At the SevenNet-l3i5+D3(BJ) (machine-learned potential) level, zinc-blende magnesium telluride shows an average volume per atom of 33 Å³/atom. When MgTe (P63mc) is measured, the volume is 32.42 Å³/atom (diffraction).